First-principles data

Compound, Space group, Case, Functional, Remark, Result, experiment
Ca2Ir3Si, R-3m, "As substituting for Si, 1 in 4", HSE06, -, density of states within about 0.4 eV of the Fermi level 0.393 states/eV per atom, -
Sr₂CuO₃, "Immm, #71", -, PBEsol, -, volume 14.2 Å³/atom, volume 14.54 Å³/atom (diffraction)
Ca₅Pb₃(101̄1), "P6₃/mcm, #193", 7.8 Å film, HSE06, doubtful: it includes the strain energy of another functional's geometry, surface energy 0.66 J/m2, -
Cd₄ZnSe₃STe, "C2, #5", -, HSE06, -, computed band gap 1.36 eV, -
In₄Ga₃Te₆Se, "P1̄, #2", "neutral tellurium monovacancy (next to 2 Ga and 4 In), 28-atom cell", r²SCAN+SOC, -, density of states within about 0.4 eV of the Fermi level 0.334 states/eV per atom, -
W₂Mo₂S₅Te₃, "P3m1, #156", -, HISS, -, computed widest gap near the Fermi level 0.272 eV; computed gap between filled and empty levels 0.272 eV, -
V₃Ru₂(110), "P4/mmm, #123", 6.3 Å film, HSE06, doubtful, density of states within about 0.2 eV of the Fermi level 0.581 states/eV per atom, -
stannite Cu₂ZnSiTe₄, "I4̄2m, #121", "rhenium replacing copper, 1 in 10", PBEsol, doubtful, substitution energy 3.77 eV, -
MgHf₂S₄, "C2/m, #12", -, r²SCAN+rVV10, -, density of states within about 0.2 eV of the Fermi level 0.377 states/eV per atom, -
CsAc₂F₇(100), "Cmmm, #65", 15.5 Å film, PBEsol, -, surface energy 0.34 J/m2, -
YScCu₂O₄(112̄0), "P3̄m1, #164", 5.0 Å film, r²SCAN+rVV10, -, surface energy 1.31 J/m2, -
Cs₂NaTlF₆, "Fm3̄m, #225", "oxygen replacing fluorine, 16.7% O", PBEsol+D3(BJ), -, net spin moment of the cell 1 μB; largest spin moment on one atom 0.867 μB, -
NbTi₅O₁₂, "C2/m, #12", "neutral titanium monovacancy (site 2 of 3), 36-atom cell", GFN1-xTB (tight binding), -, density of states within about 0.4 eV of the Fermi level 0.716 states/eV per atom, -
Ti₃Sn, "Pm3̄m, #221", "manganese replacing titanium, 1 in 24", r2SCAN, -, largest spin moment on one atom 3.968 μB, -
ScInN₂, "C2/c, #15", "neutral nitrogen interstitial, 32-atom cell, from the pure elements", PBEsol, -, formation energy 3.40 eV, -
NiAuSn₂(001), "Pmmn, #59", 9.0 Å film, PBEsol+DMFT, -, largest lasting moment of a d shell in the paramagnet 0.044 μB; largest instantaneous moment of a d shell 0.948 μB; mass enhancement of the quasiparticles 1.092, -